Computed values

hexagonal Sc3In
functional: PBEsol
V/N: 22.3 Å^3/atom
experiment: volume 23.13 Å³/atom (diffraction)

HfTa4Mo (space group P-1, #2)
functional: PET-MAD-S 1.6 (machine-learned potential)
V/N: 18.3 Å^3/atom